How well do first-principles methods describe Ti3O5 (P2/c)?

Volume
- calculated, r2SCAN+U: 10.92 Å³/atom
- lab: 10.72 Å³/atom (150 K, diffraction)